When Zn₂HgSbI₃ in Pm is calculated with HSE, the computed band gap is 1.1 eV.
We ran r²SCAN on AgTaSe₃ in Cmcm (lattice fixed to that of AgTaS₃) and found that its mean NN distance is 2.523 angstrom and its d_avg (Se site to first-shell neighbours) is 2.838 angstrom.
When ilmenite-type MgGeO₃ is calculated with mBEEF (remark: doubtful: the differences between the cells may be largely numerical noise or rounding), the computed direct gap Eg,dir is 5.062 eV. In the lab, MgGeO3 (Pbca) shows an optical gap of 5.68 eV (polycrystal, 295 K, diffuse reflectance).
When GeNbSi₂C₃Sn in Cm (lattice fixed to that of GePbSi₂C₃Sn) is calculated with PBEsol+DMFT, the maximum PM-phase persistent d-shell moment is 0.402 μ_B, the largest instantaneous d-shell magnetic moment is 1.691 μ_B and the quasi-particle mass in units of the bare band mass is 1.280.
We ran PET-OMAD-S (machine-learned potential) on CdZn₃S₃Te in Cm (under uniaxial strain of +1.5% in the [100] direction) (remark: without LO-TO splitting) and found that its top zone-centre optical mode is 300 cm-1.
When LuHgOS in Cmme is calculated with HSE (remark: without LO-TO splitting), the top zone-centre optical mode is 527 cm-1.
When InAl₃As₂Sb₂ in R3m (biaxially strained by -3% in the (0001) plane) is calculated with GGA-PBEsol, the computed direct gap Eg,dir is 0.373 eV.
When RuPdP in F4̄3m is calculated with LAK (remark: doubtful), the electronic DOS in a window of about ±0.4 eV centered on the Fermi energy is 0.465 states/eV per atom.
We ran HSE06+D3 on AgAlP₂Se₅S in P1 and found that its D_calc is 4.417 g/cm³, its mean NN distance is 2.251 angstrom, its a is 6.264 angstrom, its lattice parameter b is 6.266 angstrom, its cell length c is 7.134 angstrom and its mean distance d_avg of the 6 nearest atoms from the Al site is 2.547 angstrom.
We ran HSE on AgTaO₃ in R3̄c and found that its computed direct gap Eg,dir is 3.569 eV.
When CaMgTl2BrCl5 in P1 (at 4 GPa) is calculated with r²SCAN (remark: without LO-TO splitting), the top zone-centre optical mode is 344 cm-1.
We ran r²SCAN+rVV10 on SrCo₂P₂ in P3₂21 and found that its mean atomic volume is 16 A^3/atom. In experiments on SrCo2P2 (I4/mmm), the volume is 16.71 Å³/atom (diffraction).
When Cd₂OTe in I4̄2d ((001) in-plane biaxial strain of +3%, no out-of-plane cell relaxation) is calculated with r²SCAN, the mean NN distance is 2.422 angstrom, the shortest center-to-vertex distance in the O coordination polyhedron is 2.262 angstrom and the d_max from O to its first coordination shell is 2.262 angstrom.
We ran GGA-PBEsol on TiNiCuAl in F-43m and found that its C44 is 108.6 GPa, its isotropic Poisson ratio (VRH) is 0.318, its polycrystalline P-wave velocity is 6.306 km s⁻¹, its polycrystalline shear wave velocity is 3.261 km s⁻¹ and its θD from elastic constants is 465.0 K.
We ran PBEsol0 on CuPt-ordered InAlP₂ in R3m (under uniaxial strain of +1% in the [0001] direction) and found that its computed band gap is 2.6 eV. Experiment gives In0.5Al0.5P (zincblende random alloy, F-43m) a smallest direct gap of 2.6 eV (film, low-temperature optical absorption).
When BaIr₂BAs in I4mm is calculated with r²SCAN, the a is 3.994 angstrom, the cell length c is 12.17 angstrom, the D_calc is 10.39 g/cm³ and the mean NN distance is 2.437 angstrom.
When Ca₄AsSbO in I4mm is calculated with r²SCAN, the formation enthalpy is -1.9 eV atom⁻¹.
When Cu₂CdGeSe₂Te₂ in C2 is calculated with GGA-PBEsol, the a is 12.80 angstrom, the lattice parameter b is 5.935 angstrom, the cell length c is 5.928 angstrom, the D_calc is 5.981 g/cm³, the mean NN distance is 2.463 angstrom and the angle between the a and c axes of the conventional cell is 116.6 deg.
When wurtzite BP (under uniaxial strain of -2.4% in the [0001] direction) is calculated with HSE, the computed direct gap Eg,dir is 3.516 eV. When BP (F-43m) is measured, the smallest direct gap is 4.25 eV (film, photo- and electroreflectance).
When Ga₄In₂PSb₅ in P3m1 is calculated with BEEF-vdW, the min. optical phonon freq. at Γ (imag. as negative) is 28.95 cm-1.
We ran r²SCANh+SOC on InGaAlSb3 in Cm and found that its computed band gap is 0.7 eV.
We ran r²SCAN+D3(BJ) on ScI3 in R-3 (-1.5% biaxial strain in the (0001) plane) and found that its mean atomic volume is 37 A^3/atom.
We ran GGA-PBEsol on La4HfZr3Ge4 in C2/m and found that its mean atomic volume is 24 A^3/atom.
We ran GGA-PBEsol on Nb₂Mo₄RuPt in Pmmm (remark: without LO-TO splitting) and found that its top zone-centre optical mode is 332 cm-1.
We ran r²SCAN on BeHgS2 in P-4m2 and found that its computed band gap is 1.5 eV.
We ran GGA-PBEsol on Sr₂Co₆Al₃Ga in P6̄m2 and found that its mean atomic volume is 15 A^3/atom.
We ran r²SCAN on Ba₃Zn₃AsP₂H₃ in R3 and found that its effective mass of electrons is 0.21 mₑ.
When TaPd₂ in Immm (biaxially strained by +2.4% in the (001) plane) is calculated with r²SCAN, the d_max from Ta to its first coordination shell is 2.943 angstrom and the (001) out-of-plane strain is -1.900 %.
When RuIrPbO₆ in P312 (P = 8 GPa) is calculated with PET-OMat-S (machine-learned potential), the min. optical phonon freq. at Γ (imag. as negative) is 65.08 cm-1.
We ran PET-OMAD-S (machine-learned potential) on TiZr₂Pt in Ama2 and found that its mean atomic volume is 18 A^3/atom.
We ran Stillinger-Weber (force field) on Cd₃ZnSe₂Te₂ in P3m1 and found that its incompressibility is 49 GPa.
When WSi₅C₆ in P3m1 is calculated with HISS, the C33 is 585.1 GPa, the C44 is 141.3 GPa, the isotropic Poisson ratio (VRH) is 0.206, the polycrystalline P-wave velocity is 9.758 km s⁻¹, the polycrystalline shear wave velocity is 5.935 km s⁻¹ and the θD from elastic constants is 890.0 K.